Calculated properties

## Mg6AgGa2 (P-62m)
r²SCAN results
density: 3.690 g/cm³
mean distance to the nearest neighbour: 2.848 Å
lattice constant a: 7.858 Å
lattice constant c: 3.308 Å
mean distance from the Ag site to its 11 nearest neighbours: 2.923 Å

## Y2TiCu6 (P6/mmm)
r²SCAN results
density: 6.796 g/cm³
mean distance to the nearest neighbour: 2.548 Å
lattice constant a: 7.256 Å
lattice constant c: 3.252 Å
mean distance from the Ti site to its 12 nearest neighbours: 2.869 Å

## BaZrN2 (R-3m)
r²SCAN results
density: 6.688 g/cm³
mean distance to the nearest neighbour: 2.419 Å
lattice constant a: 3.416 Å
lattice constant c: 18.91 Å
mean distance from the Ba site to its 6 nearest neighbours: 2.797 Å

## VPd3 (P63/mmc)
r²SCAN results
density: 10.58 g/cm³
mean distance to the nearest neighbour: 2.711 Å
lattice constant a: 5.475 Å
lattice constant c: 4.478 Å
mean distance from the Pd site to its 12 nearest neighbours: 2.741 Å

## YAgO2 (P63/mmc)
PBEsol results
density: 5.886 g/cm³
mean distance to the nearest neighbour: 2.090 Å
lattice constant a: 3.488 Å
lattice constant c: 12.25 Å
mean distance from the Y site to its 6 nearest neighbours: 2.262 Å

## WTaS4 (P-6m2)
rev-vdW-DF2 results
density: 7.317 g/cm³
mean distance to the nearest neighbour: 2.445 Å
lattice constant a: 3.245 Å
lattice constant c: 12.27 Å
mean distance from the Ta site to its 6 nearest neighbours: 2.459 Å

## V2CrRuN4 (P3m1)
r²SCAN results
density: 7.409 g/cm³
mean distance to the nearest neighbour: 2.042 Å
lattice constant a: 2.754 Å
lattice constant c: 10.61 Å
mean distance from the V site to its 6 nearest neighbours: 2.048 Å

## ZnSiSe (P3m1)
r²SCAN results
density: 5.176 g/cm³
mean distance to the nearest neighbour: 2.596 Å
lattice constant a: 3.605 Å
lattice constant c: 4.915 Å
mean distance from the Si site to its 6 nearest neighbours: 2.598 Å

## SrAlGe (P-6m2)
PBEsol results
density: 4.183 g/cm³
mean distance to the nearest neighbour: 2.783 Å
lattice constant a: 4.283 Å
lattice constant c: 4.677 Å
mean distance from the Sr site to its 12 nearest neighbours: 3.404 Å
observed: a = 4.294, c = 4.744 Å (X-ray diffraction)

## Mn3Co4Sn2 (P-3m1)
PBEsol results
density: 9.213 g/cm³
mean distance to the nearest neighbour: 2.506 Å
lattice constant a: 4.140 Å
lattice constant c: 7.746 Å
mean distance from the Mn site to its 14 nearest neighbours: 2.720 Å

## CeAg2In (P42/mmc)
PBEsol results
density: 8.887 g/cm³
mean distance to the nearest neighbour: 2.976 Å
lattice constant a: 7.079 Å
lattice constant c: 7.020 Å

## AlB2-type NbB2
PBEsol results
density: 6.972 g/cm³
mean distance to the nearest neighbour: 2.001 Å
lattice constant a: 3.096 Å
lattice constant c: 3.286 Å
mean distance from the Nb site to its 12 nearest neighbours: 2.428 Å
observed: density 6.9 g/cm³, a = 3.089, c = 3.303 Å (ε, hexagonal)

## Cu2Sc4AsPSe4 (C222)
r²SCAN results
density: 4.001 g/cm³
mean distance to the nearest neighbour: 2.511 Å
lattice constant a: 5.922 Å
lattice constant b: 17.24 Å
lattice constant c: 5.925 Å
mean distance from the Sc site to its 4 nearest neighbours: 2.588 Å

## Mn2Ni3Ge (P63/mmc)
r²SCAN results
density: 7.928 g/cm³
mean distance to the nearest neighbour: 2.462 Å
lattice constant a: 4.827 Å
lattice constant c: 7.445 Å
mean distance from the Ni site to its 12 nearest neighbours: 2.574 Å

## Sr3N2 (R-3c)
PBEsol results
density: 4.374 g/cm³
mean distance to the nearest neighbour: 2.570 Å
lattice constant a: 6.578 Å
lattice constant c: 17.68 Å
mean distance from the Sr site to its 4 nearest neighbours: 2.627 Å

## HgTa2O6 (P42/mnm)
PBEsol results
density: 9.530 g/cm³
mean distance to the nearest neighbour: 2.012 Å
lattice constant a: 4.907 Å
lattice constant c: 9.532 Å
mean distance from the Hg site to its 6 nearest neighbours: 2.361 Å

## Cd2Pb2SbPAs2 (P1)
r²SCAN results
density: 6.358 g/cm³
mean distance to the nearest neighbour: 2.660 Å
lattice constant a: 6.256 Å
lattice constant b: 6.284 Å
lattice constant c: 12.51 Å
mean distance from the Cd site to its 4 nearest neighbours: 2.685 Å

## Pb5CdSn2S8 (Cm)
r²SCAN results
density: 6.646 g/cm³
mean distance to the nearest neighbour: 2.773 Å
lattice constant a: 27.11 Å
lattice constant b: 4.164 Å
lattice constant c: 7.297 Å
β of the conventional cell: 94.96 °

## Ti3Rh5Al4 (Pmm2)
PBEsol results
density: 7.435 g/cm³
mean distance to the nearest neighbour: 2.573 Å
lattice constant a: 2.987 Å
lattice constant b: 4.216 Å
lattice constant c: 13.58 Å
mean distance from the Rh site to its first shell of neighbours: 2.742 Å

## SrAuGa (Pnma)
r²SCAN results
density: 8.315 g/cm³
mean distance to the nearest neighbour: 2.885 Å
lattice constant a: 7.678 Å
lattice constant b: 4.717 Å
lattice constant c: 7.814 Å
mean distance from the Sr site to its 16 nearest neighbours: 3.485 Å

## Pt3Hg5 (Cmmm)
r²SCAN results
density: 17.49 g/cm³
mean distance to the nearest neighbour: 2.854 Å
lattice constant a: 7.754 Å
lattice constant b: 8.769 Å
lattice constant c: 4.435 Å
mean distance from the Hg site to its 12 nearest neighbours: 3.014 Å

## Fe3Rh (Fm-3m)
PBEsol results
density: 9.242 g/cm³
mean distance to the nearest neighbour: 2.508 Å
lattice constant a: 5.793 Å
mean distance from the Rh site to its 8 nearest neighbours: 2.508 Å

## Co3Au3Ag2 (Pm)
PBEsol results
density: 13.82 g/cm³
mean distance to the nearest neighbour: 2.598 Å
lattice constant a: 4.814 Å
lattice constant b: 4.475 Å
lattice constant c: 5.493 Å
β of the conventional cell: 92.90 °

## GeSc2S2Te2 (Imm2)
r²SCAN results
density: 4.539 g/cm³
mean distance to the nearest neighbour: 2.579 Å
lattice constant a: 5.491 Å
lattice constant b: 5.746 Å
lattice constant c: 11.17 Å
mean distance from the Sc site to its 6 nearest neighbours: 2.783 Å

## TiSn2S4Se2 (C2/m)
r2SCAN+rVV10 results
density: 4.561 g/cm³
mean distance to the nearest neighbour: 2.535 Å
lattice constant a: 19.14 Å
lattice constant b: 3.629 Å
lattice constant c: 5.993 Å
β of the conventional cell: 91.68 °

## Hf4Nb4Mo (I4/mmm)
r²SCAN results
density: 11.23 g/cm³
mean distance to the nearest neighbour: 2.808 Å
lattice constant a: 10.22 Å
lattice constant c: 3.347 Å
mean distance from the Hf site to its 14 nearest neighbours: 3.153 Å

## KNaCeCl6 (Cm)
PBEsol results
density: 2.570 g/cm³
mean distance to the nearest neighbour: 2.674 Å
lattice constant a: 12.31 Å
lattice constant b: 7.324 Å
lattice constant c: 7.088 Å
β of the conventional cell: 123.0 °

## IrCo4Rh2 (R3m)
PBEsol results
density: 12.44 g/cm³
mean distance to the nearest neighbour: 2.486 Å
lattice constant a: 2.603 Å
lattice constant c: 43.28 Å
mean distance from the Rh site to its 12 nearest neighbours: 2.608 Å

## TiMo6Cr (Cmmm)
r²SCAN results
density: 9.290 g/cm³
mean distance to the nearest neighbour: 2.687 Å
lattice constant a: 6.240 Å
lattice constant b: 8.796 Å
lattice constant c: 4.401 Å
mean distance from the Ti site to its 8 nearest neighbours: 2.706 Å

## Pt2Ge3 (P63/mmc)
r²SCAN results
density: 11.37 g/cm³
mean distance to the nearest neighbour: 2.550 Å
lattice constant a: 4.058 Å
lattice constant c: 12.46 Å
mean distance from the Ge site to its first shell of neighbours: 2.609 Å

## Y2Cd3Si2 (C2/m)
r²SCAN results
density: 6.315 g/cm³
mean distance to the nearest neighbour: 2.698 Å
lattice constant a: 10.47 Å
lattice constant b: 4.239 Å
lattice constant c: 6.833 Å
β of the conventional cell: 97.78 °

## CrNi6As (P4/mmm)
r²SCAN results
density: 8.858 g/cm³
mean distance to the nearest neighbour: 2.508 Å
lattice constant a: 3.564 Å
lattice constant c: 7.072 Å
mean distance from the As site to its 12 nearest neighbours: 2.511 Å